Calculated properties

[r2SCAN+rVV10] γ-gallium selenide: volume = 24.5 Å³ per atom [experimental value: GaSe (P63/mmc): volume 24.24 Å³/atom (diffraction)]
[r2SCAN+rVV10] CsBiO2 (space group C2/c): volume = 23.4 Å³ per atom
[r2SCAN] MgMo2O6 (space group P42/mnm): shear modulus = 102 GPa, Young's modulus = 257 GPa
[Meep, on r2SCAN with the gap of HSE06] tetragonal Ti₂Tl₂O₇ (space group #96): wire-grid extinction ratio at 248 nm = 51.8 dB, wire-grid transmittance at 248 nm = 41 %